Calculated properties

RuCoNiSi$_{6}$ (P3m1, no. 156), +1.5% biaxial strain in the (0001) plane, other dimensions held | r2SCAN | average DOS within approximately ±0.2 eV of the Fermi level 0.363 states/eV per atom
NdTaO4 (P2/c) | PET-OMat-S (machine-learned potential) | average volume per atom 13.5 A^3/atom [experimental value: NdTaO4 (C2/c): volume = 13.12 Å³/atom (diffraction)]
LaBiGa$_{2}$O$_{6}$ (P4/mmm, no. 123) | SevenNet-l3i5 (machine-learned potential) | average volume per atom 11.9 A^3/atom
NiCu (Pm-3m), on the lattice of NiAl | PBE | calculated bandgap 0.00 eV